Calculated properties

Ge3Sb2Se3Te3 [C2/m], (001) biaxial strain, ε = +0.8%
functional: DFT-PBEsol
lattice constant a: 13.15 Å
lattice constant b: 5.785 Å
lattice constant c: 8.161 Å
density: 6.151 g/cm³
mean distance to the nearest neighbour: 2.795 Å
shortest distance from Te to its first shell of neighbours: 2.879 Å

CrCdLi2F7 [Ima2]
functional: PBE+U
lattice constant a: 11.16 Å
lattice constant b: 6.973 Å
lattice constant c: 7.720 Å

AlIn5P4As2 [P3m1], (0001) biaxial strain, ε = -3%
functional: DFT-r2SCAN
lattice constant a: 4.038 Å
lattice constant c: 20.86 Å
density: 4.931 g/cm³
mean distance to the nearest neighbour: 2.490 Å
shortest distance from Al to its first shell of neighbours: 2.364 Å
longest distance from Al to its first shell of neighbours: 2.466 Å

Pt2LaSi2 [P4/nmm]
functional: DFT-PBEsol
lattice constant a: 4.266 Å
lattice constant c: 9.832 Å
density: 10.86 g/cm³
mean distance to the nearest neighbour: 2.605 Å
lab value: a = 4.282, c = 9.827 Å (CaBe2Ge2-type tetragonal, powder X-ray diffraction)